Computed values

compound, space group, system, functional, remark, ω_max(Γ) [cm-1], experiment
GaAl₄AsSb₄, "R3m, #160", -, PBEsol, without LO-TO splitting, 351, -
NiZrF₆, "Fm-3m, #225", -1.5% biaxial strain parallel to (001), PBE0-1/3, without LO-TO splitting, 708, -
TiTaNi, "Fmmm, #69", -, SevenNet-l3i5 (machine-learned potential), without LO-TO splitting, 308, -
TaPd₂, "Immm, #71", +1.2% biaxial strain parallel to (001), PET-OMat-S (machine-learned potential), without LO-TO splitting, 199, -
PbBe3TeSSe2, Cm, -, PBEsol, without LO-TO splitting, 495, -
RbMgCuSe₂, "Cmme, #67", -, MACE-MPA-0 (machine-learned potential), without LO-TO splitting, 293, -
Zn₆SeSTe₄, "I222, #23", -0.8% biaxial strain parallel to (010), PET-OMat-S+D3(BJ) (machine-learned potential), without LO-TO splitting, 277, -
Rh₃Ru, "Pm-3m, #221", -, r2SCAN, without LO-TO splitting, 216, -
BiNO₂F₆, "Cmmm, #65", -, r2SCAN+D3(BJ), without LO-TO splitting, 2453, -
zinc-blende BP, F-43m, +1.5% shear strain between [110] and [001], AM05, without LO-TO splitting, 835, "unstrained BP (zinc blende, F-43m): highest zone-centre phonon = 794 cm⁻¹ (300 K, Raman scattering)"
YZrTi₂P₂, "I4mm, #107", -, PBEsol, without LO-TO splitting, 347, -
LaBiAl2O6, R3, -, SevenNet-l3i5 (machine-learned potential), without LO-TO splitting, 706, -
ZrPd₅, "Cmmm, #65", -, EAM (force field), without LO-TO splitting, 215, -
YNi₄Si, "Cmmm, #65", -, MACE-MPA-0 (machine-learned potential), without LO-TO splitting, 366, -
TiMoPd, P4/nmm, -, r2SCAN, without LO-TO splitting, 289, -
CrB-type scandium monosilicide, -, -, PET-OMAD-S (machine-learned potential), without LO-TO splitting, 403, -